In at the Ga position (site 3 of 7) in Ga7AlTe2Se6 (No. 156) (1 in every 28 substituted) was studied in DD-RSH-CAM, where its computed largest energy gap near the Fermi level equals 1.708 eV and its computed energy separation between the highest filled and lowest empty states equals 1.708 eV.
Zn3STe2 (No. 186) was studied in M05, where its computed largest energy gap near the Fermi level equals 2.111 eV and its computed energy separation between the highest filled and lowest empty states equals 2.111 eV.
MgP2 (No. 64) was studied in DFT (PBEsol), where its computed largest energy gap near the Fermi level equals 0.649 eV and its computed energy separation between the highest filled and lowest empty states equals 0.649 eV.
Within hybrid DFT (HSE06), S substituting for Se (site 2 of 10) in a sheet of Hf3ZrTiSe10 (1 in 20) is found to have a computed largest energy gap near the Fermi level of 1.014 eV and a computed energy separation between the highest filled and lowest empty states of 1.014 eV.
Ta at the Sn position in Ag2ZnSnS4 (No. 121) (1 in every 4 substituted) was studied in DFT (LDA), where its computed largest energy gap near the Fermi level equals 0.426 eV and its computed energy separation between the highest filled and lowest empty states equals 0.000 eV.
Within hybrid DFT (HSE06), Ga3Al3As2Sb4 (No. 25) is found to have a computed largest energy gap near the Fermi level of 0.790 eV and a computed energy separation between the highest filled and lowest empty states of 0.790 eV.
A neutral Sc monovacancy in ScGaAlN3 (No. 36) (cell size N_atoms = 24) was studied in DD-r2SCANH, where its computed largest energy gap near the Fermi level equals 1.846 eV, its computed energy separation between the highest filled and lowest empty states equals 0.428 eV, its total spin moment per cell equals 3 μ_B and its maximum local spin moment equals 1.007 μ_B.
Se at the As position (site 2 of 4) in Ga3Al4As7 (No. 44) (1 in every 14 substituted) was studied in hybrid DFT (HSE06), where its computed largest energy gap near the Fermi level equals 1.757 eV and its computed energy separation between the highest filled and lowest empty states equals 0.000 eV.
Within HSE06+D3(BJ), a neutral Bi monovacancy (site 2 of 5) in Bi5SbSe2Te7 (No. 1) (cell size N_atoms = 30) is found to have a computed largest energy gap near the Fermi level of 0.587 eV and a computed energy separation between the highest filled and lowest empty states of 0.000 eV.
A two-dimensional structure of Sn2S3 was studied in TASK, where its computed largest energy gap near the Fermi level equals 1.736 eV and its computed energy separation between the highest filled and lowest empty states equals 1.736 eV.
Within AM05, As substituting for Se in a sheet of Ga4TeSeS2 (1 in 4) is found to have a computed largest energy gap near the Fermi level of 1.235 eV and a computed energy separation between the highest filled and lowest empty states of 0.115 eV.
Rh at the Lu position in LuVO4 (No. 15) (1 in every 4 substituted) was studied in hybrid DFT (HSE06), where its computed largest energy gap near the Fermi level equals 1.972 eV, its computed energy separation between the highest filled and lowest empty states equals 1.972 eV, its total spin moment per cell equals 4 μ_B and its maximum local spin moment equals 2.815 μ_B. In the lab, undoped LuVO4 (I41/amd) shows a band gap of 3.87 eV (luminescence excitation spectra).